DFT results

Compound  Space group  Case  observed  Theory  Remark  Result
TaHf$_{2}$C$_{3}$  Immm, #71  -  -  rev-vdW-DF2  -  volume 11.9 Å³ per atom
half-Heusler SnCuMg  -  Cd at the Mg position (CdMg), 1 of 8 replaced  -  AM05  doubtful: it includes the strain energy of another functional's geometry  substitution energy 0.51 eV
RuSc  R$\bar{3}$m, #166  neutral Ru-site vacancy (VRu), (111)-oriented, in-plane biaxial strain of +2%, supercell size 32 atoms  -  LDA  -  density of states within about 0.4 eV of the Fermi level 0.841 states/eV per atom
InGa3Al2As6  Pm  -  -  PBE+D3  doubtful: it includes the strain energy of another functional's geometry  formation energy -0.36 eV per atom
rock-salt magnesium oxide  -  -  bulk modulus = 164 GPa  PET-MAD-S 1.6 (machine-learned potential)  -  bulk modulus 163 GPa
KRbCl$_{2}$  R$\bar{3}$m, #166  (11$\bar{2}$0) face, 6.8 Å thick film  -  PBE0@PBE  -  ionization potential 7.00 eV
Ni$_{3}$Pt$_{4}$Fe  P$\bar{4}$m2, #115  -  -  LDA  -  density of states within about 0.4 eV of the Fermi level 1.316 states/eV per atom; spin polarisation near the Fermi level -22.66 %; largest spin moment on one atom 2.801 μB
Ba$_{2}$H$_{6}$CoO$_{6}$  P2$_{1}$/c, #14  -  -  PBE  -  largest spin moment on one atom 2.436 μB
W2HfSnS8  Pmm2  -  -  r2SCAN  -  density of states within about 0.4 eV of the Fermi level 0.370 states/eV per atom
diamond cubic silicon  Fd$\bar{3}$m, #227  neutral interstitial Si (Si$_\text{i}$), supercell of 54 atoms  -  SCC-DFTB (tight binding)  -  net spin moment of the cell 0.000 μB; largest spin moment on one atom 0.000 μB
Sn3GeS4Se4  -  sheet  -  PET-MAD-S 1.6 (machine-learned potential)  -  formation energy -0.36 eV per atom
Fe$_{2}$MoB$_{4}$  -  (001)-oriented film, thickness of about 12 Å, with substitution of the outermost Fe by Os  -  PBEsol  -  mean distance to the nearest neighbour 1.968 Å; height between the outermost atoms 11.14 Å; distance from a replaced site to the nearest atom of the rest of the film 2.168 Å
AlTaTiC  P$\bar{3}$m1, #164  -  -  PBEsol  -  density of states within about 0.4 eV of the Fermi level 0.324 states/eV per atom
silver indium sulfide  Pna2$_{1}$, #33  (0 1 0) face, 8.2 Å thick film  -  SCAN  doubtful: it includes the strain energy of another functional's geometry  surface energy 0.42 J/m²
AlGaO$_{3}$  R$\bar{3}$, #148  neutral Ga-on-Al antisite (GaAl), 40-atom simulation cell, with respect to the elemental phases  -  PBEsol  -  formation energy 3.06 eV
Cu2Al3  C2/m  (010) surface, 17.5 Å film  -  PET-MAD-S 1.6 (machine-learned potential)  -  surface energy 1.30 J/m²
L12 NiFe$_{3}$  -  (1 1 1) face, 8.0 Å thick film  -  PBEsol  -  mean distance to the nearest neighbour 2.452 Å; distance between the film's outermost nuclei 6.151 Å; shortest distance between two atoms 2.445 Å
AlSc$_{2}$  P6$_{3}$/mmc, #194  (10$\bar{1}$0) face, 8.4 Å thick film  -  r2SCAN  -  work function 3.71 eV
WTaSe$_{4}$  P$\bar{6}$m2, #187  +0.5% biaxial strain in the (0001) plane  -  rev-vdW-DF2  -  density of states within about 0.4 eV of the Fermi level 0.365 states/eV per atom
Ir$_{3}$WO$_{8}$  R$\bar{3}$, #148  -  -  PBEsol  -  formation energy -1.14 eV per atom
AuSrSi$_{3}$  I4mm, #107  with +0.75% equibiaxial strain parallel to (001) in the ordered crystal's frame  -  PBEsol  -  density of states within about 0.4 eV of the Fermi level 0.259 states/eV per atom
Al2O3  R3m  (11-20) surface, 7.5 Å film  -  PBEsol  -  ionization potential 6.73 eV
WTaS$_{4}$  P1, #1  -  -  optB88-vdW  -  density of states within about 0.4 eV of the Fermi level 0.397 states/eV per atom
PbGe  F$\bar{4}$3m, #216  neutral Ge-site vacancy (VGe), supercell of 32 atoms  -  PBE  -  density of states within about 0.4 eV of the Fermi level 0.369 states/eV per atom
Al$_{2}$PAs  R3m, #160  (11$\bar{2}$0) face, 3.9 Å thick film  -  PBEsol  -  ionization potential 5.83 eV
Sn$_{15}$Os$_{3}$O$_{14}$  Cm, #8  neutral O-site vacancy (VO) (site 6 of 10), 32-atom simulation cell, with respect to the elemental phases  -  r2SCAN+D3(BJ)-ATM  doubtful: it includes the strain energy of another functional's geometry  formation energy 3.89 eV
ZnHg$_{3}$Cd$_{2}$Te$_{6}$  Cm, #8  (0 1 0) face, 6.7 Å thick film  -  LDA  -  ionization potential 5.41 eV
Sn$_{2}$SiGe$_{3}$  P3m1, #156  neutral interstitial Sn (Sn$_\text{i}$), supercell of 24 atoms  -  PBEsol  -  density of states within about 0.4 eV of the Fermi level 0.190 states/eV per atom
HgCd$_{2}$S$_{2}$Te  P3m1, #156  -  -  PBEsol  -  bulk modulus 52 GPa
GaInN$_{2}$  P3m1, #156  Sn at the Ga position (SnGa), 1 of 9 replaced  In0.5Ga0.5N (alloy, wurtzite, P63mc): band gap = 1.75 eV (film, 295 K, optical absorption)  r2SCAN  -  theoretical widest gap near the Fermi level 0.324 eV; theoretical gap between filled and empty levels 0.000 eV
gold  -  (111)-oriented film, with a thickness of about 12 Å  -  PBEsol  -  density of states within about 0.2 eV of the Fermi level 0.302 states/eV per atom
Al4PAs2Sb  Cm  (010) surface, 6.1 Å film  -  optB88-vdW  -  theoretical smallest direct gap 0.494 eV